Simulation summary

* Sc3C4 (space group P4/mnc): DFT (r2SCAN) V/N 12.1 Å³/atom
* AgInₓSc₁₋ₓO₂ (x = 0.733) (space group R-3m), random alloy: DFT (r2SCAN) V/N 14.5 Å³/atom
* Zr5Si2.25Ga0.75 (space group P63/mcm), random alloy: DFT (r2SCAN) V/N 19.6 Å³/atom
* Ca1 I6 Sr2 (space group C2/m): r²SCAN+rVV10 V/N 43.8 Å³/atom
* W1.5Fe0.5B (space group I4/mcm), random alloy: DFT (r2SCAN) (remark: The cell didn't keep the structure that is given, since the atoms of one kind of site moved 0.16 Å together, so its values are those of a distorted form) V/N 11.6 Å³/atom
* Cu1 Sr2 Zn1 (space group R3m): r²SCAN+rVV10 V/N 32.1 Å³/atom
* Hf1 Se4 Sn1 (space group P2/m): r²SCAN+rVV10 V/N 26.0 Å³/atom
* CdS0.75Se0.25 (space group P63mc), random alloy: r²SCAN+rVV10 V/N 25.8 Å³/atom
* hexagonal Laves phase HfAl₂: DFT (r2SCAN) V/N 17.1 Å³/atom
* Co₂Mn₀.₂₅Ti₀.₇₅Sn (space group Fm-3m), random alloy: DFT (r2SCAN) V/N 13.7 Å³/atom
* GaₓRu₁₋ₓAs (x = 0.933) (space group F-43m), random alloy: DFT (r2SCAN) V/N 22.6 Å³/atom
* CdₓMg₁₋ₓTe (x = 0.114) (space group F-43m), random alloy: r²SCAN+rVV10 V/N 33.5 Å³/atom
* YVₓCr₁₋ₓO₃ (x = 0.25) (space group Pnma), random alloy: r²SCAN+U V/N 11.0 Å³/atom
* Sr3V0.5P1.5O8 (space group R-3m), random alloy: DFT (r2SCAN) V/N 13.1 Å³/atom
* Ta3 Te2 (space group I4/mmm): r²SCAN+rVV10 V/N 22.3 Å³/atom
* HfₓZr₁₋ₓS₂ (x = 0.114) (space group P-3m1), random alloy: r²SCAN+rVV10 V/N 22.8 Å³/atom
* HgₓMg₁₋ₓS (x = 0.255) (space group F-43m), random alloy: r²SCAN+rVV10 V/N 23.2 Å³/atom
* Sr3WO6 (space group P21/c): DFT (r2SCAN) V/N 14.8 Å³/atom
* RuSi0.233Hf0.767 (space group Pm-3m), random alloy: DFT (r2SCAN) V/N 15.8 Å³/atom
* LaV0.5Pd0.5O3 (space group Pnma), random alloy: r²SCAN+U V/N 13.6 Å³/atom
* YNiSb0.257Bi0.743 (space group F-43m), random alloy: DFT (r2SCAN) V/N 22.0 Å³/atom
* Cu2 O7 V2 (space group Fdd2): DFT (r2SCAN) V/N 12.8 Å³/atom; vs observed: volume 12.67 Å³/atom (diffraction)
* 2-MnP₄: DFT (r2SCAN) V/N 14.5 Å³/atom; vs observed: volume 14.61 Å³/atom (diffraction)
* NiₓMg₁₋ₓWO₄ (x = 0.125) (space group P2/c), random alloy: r²SCAN+U V/N 10.9 Å³/atom